DFT results

At the DFT (PBEsol) level, Pb substituting for Rh in YRhF6 (R-3) (1 in 4) shows a net μ_spin per cell of 0.994 μB and a maximum atom-resolved spin moment of 0.140 μB.
According to PET-MAD-S 1.6 (machine-learned potential), GaPb5STe5 (No. 1) (dopants far apart) (remark: doubtful: the cell, or its vacuum, may be too small for this result) has a defect–defect interaction energy (negative if attractive) of 0.063 eV.
According to DFT (PBEsol), HfTiNiSi2 (I-4m2) (remark: without LO-TO splitting) has a maximum zone-center phonon frequency (no LO-TO splitting) of 518 cm⁻¹.
According to DFT (PBEsol), a TiNb4Ge3(100) slab (No. 140) (10.1 Å thick film) has a density of states N(E) averaged over approximately E_F ± 0.2 eV of 0.876 states/eV per atom.
According to r2SCAN meta-GGA, Cr_Ti in L21 TiCo2Al (sublattice concentration 1/8) has a substitution energy E_sub of 1.47 eV.
According to PET-OMat-S (machine-learned potential), a V2Mo3Cr4(10-10) slab (No. 164) (7.3 Å thick film) has a surface energy per unit area of 3.10 J m-2.
According to MACE-MPA-0 (machine-learned potential), neutral V_Pt in BaPtIn5 (No. 123) (vs. pure elements, 28 atoms/cell) has a formation energy E_f of 2.14 eV.
At the PET-OMAD-S (machine-learned potential) level, a neutral C vacancy (site 2 of 3) in Ge7Si2C3 (Cm) (36-atom cell, from the pure elements) shows a formation energy E_f of 0.74 eV.
According to MS0, In_Zn (site 2 of 2) in ordered Mg0.5Zn0.5O (No. 21) (sublattice concentration 1/12) has a calculated maximum bandgap in the neighbourhood of the Fermi energy of 2.082 eV and a calculated energy gap between occupied and unoccupied states of 0.000 eV. Experiment gives Mg0.5Zn0.5O (alloy, P63mc) a band gap of 4.5 eV (film).
At the MACE-MPA-0 (machine-learned potential) level, an In2AlNP2(010) slab (No. 44) (9.8 Å thick film) shows a surface energy per unit area of 0.66 J m-2.
At the HSE06 hybrid DFT level, CsRbMn2Br6 (No. 187) (remark: not the ground state) shows a total magnetic moment per atom of 1.00 μ_B/atom.
At the r2SCAN meta-GGA level, Ti_Nb in ScGeNbO6 (No. 102) (sublattice concentration 1/4) shows a lattice parameter along the a axis of 4.643 angstrom, a c lattice constant of 9.112 angstrom, a mean dopant-site bond length (CN = 6) of 1.975 angstrom and a relative change in volume per atom of -0.674 %.